Simulation summary

When CoLi3MnNiO6 (C2, no. 5) is calculated with DFT-r2SCAN, the cohesive energy is 4.76 eV per atom.
When In4(P2S6)3 (P21/c) is calculated with HSE06+D3, the lattice constant a is 6.685 Å, the lattice constant b is 10.429 Å, the lattice constant c is 18.030 Å and the cell angle β is 107.66 degrees.
When gadolinium monoarsenide (Fm-3m, no. 225) is calculated with BEEF-vdW (remark: in its own antiferromagnetic order), the net magnetic moment is 0.0 μB per atom.
We ran PBE+D3 on BaV2O6·H2O (P212121) and found that its volume is 14 Å³ per atom.
When gahnite (zinc aluminate) (structure from r2SCAN relaxation) is calculated with DD-r2SCANH with spin-orbit coupling, the calculated band gap is 7.8 eV.
When NaI (Fm-3m) is calculated with LAK (remark: without LO-TO splitting), the highest zone-center phonon frequency is 107 cm⁻¹. Measurements on NaI (Fm-3m) find a highest zone-centre phonon of 115 cm⁻¹ (film, far-infrared transmission).
When α-germanium monoselenide (Pnma, no. 62) is calculated with B3LYP (remark: it relaxed far from the starting structure), the calculated least direct gap is 2.35 eV. Experimentally, it has a smallest direct gap of 1.21 eV (orthorhombic layered, 300 K, photoreflectance).
When Cu3KS2 (C2/m, no. 12) is calculated with PBE0, the lattice constant a is 14.772 Å, the lattice constant b is 3.934 Å, the lattice constant c is 8.266 Å and the cell angle β is 113.73 degrees. As measured, it has a = 14.773, b = 3.946, c = 8.182 Å (single crystal, X-ray diffraction, on the paper's own axes).
We ran r2SCAN+D4 on A15 Mo3Ga (Pm-3n) and found that its lattice constant a is 4.927 Å. Measurements on it find a = 4.938 Å (2 K, diffraction).
We ran revPBE+D3 on YbP (Fm-3m) and found that its bulk modulus is 73 GPa. Experiment gives it a bulk modulus of 104 GPa (295 K, synchrotron powder X-ray diffraction under pressure).
We ran LAK on shcherbinaite (vanadia) and found that its volume is 13 Å³ per atom. Measurements on it find a volume of 12.65 Å³/atom (diffraction).
When C15 Mo2Zr (Fd-3m, no. 227) is calculated with BEEF-vdW, the isotropic shear modulus is 58.5 GPa, the isotropic Young's modulus is 159 GPa, the isotropic Poisson's ratio is 0.359, the elastic constant C11 is 255 GPa, the elastic constant C12 is 154 GPa and the elastic constant C13 is 154 GPa. In experiments on Mo2Zr (Fd-3m), the shear modulus is 66.1 GPa (longitudinal and transverse sound velocities).
We ran DFT-r2SCAN on chalcopyrite CdSiAs2 (I-42d) and found that its electronic permittivity is 11.4. As measured, CdSiAs2 (I-42d) has an electronic permittivity of 11.6 (in the basal plane).
When C15 Laves phase CeIr2 is calculated with RPBE, the formation energy is -0.8 eV per atom.
When 2H-tin(IV) sulfide is calculated with OFR2, the volume is 24 Å³ per atom.
We ran PBE+D3 on aragonite calcium carbonate (Pnma, no. 62) and found that its lattice constant a is 5.726 Å, its lattice constant b is 4.974 Å and its lattice constant c is 7.950 Å. Measurements on it find a = 5.742, b = 4.963, c = 7.968 Å (diffraction, on the paper's own axes).
We ran optB88-vdW on BiMnO3 (C2/c) and found that its lattice constant a is 9.598 Å, its lattice constant b is 5.563 Å, its lattice constant c is 9.732 Å and its cell angle β is 108.86 degrees. When it is measured, a = 9.569, b = 5.602, c = 9.879 Å (single crystal, 4.8 K, single-crystal X-ray diffraction, on the paper's own axes).
When tetragonal caesium superoxide is calculated with vdW-DF3-opt2, the net magnetic moment is 0.3 μB per atom.
When AgZr2 (I4/mmm, no. 139) is calculated with PBE0, the volume is 21 Å³ per atom. In experiments on it, the volume is 21.08 Å³/atom (diffraction).
We ran HSEsol on GdVO4 (I41/amd) and found that its bulk modulus is 141 GPa. As measured, it has a bulk modulus of 114.6 GPa (powder, ultrasonic measurements).
When alpha-lanthanum(III) sulfide is calculated with r2SCAN+D3, the formation energy is -2.6 eV per atom. In the lab, La2S3 (Pnma) shows a formation enthalpy of -1184.1 kJ/mol (rhomb, 298 K).
We ran r2SCAN+D3 on gadolinium monosilicide (Pnma, no. 62) and found that its lattice constant a is 7.912 Å, its lattice constant b is 3.849 Å and its lattice constant c is 5.752 Å. When it is measured, a = 7.973, b = 3.858, c = 5.753 Å (diffraction, on the paper's own axes).
We ran r2SCANh on hexagonal titanium diboride and found that its elastic constant C33 is 480 GPa, its elastic constant C44 is 274 GPa and its elastic constant C66 is 312 GPa. Experiment gives it a C33 of 439.3 GPa (single crystal), a C44 of 262.6 GPa (single crystal, 300 K) and a C66 of 302.7 GPa (resonant ultrasound spectroscopy).
We ran LC-ωPBE on Au2K2S4Sn (P-1, no. 2) (geometry: r2SCAN-rVV10) and found that its calculated least direct gap is 7.84 eV.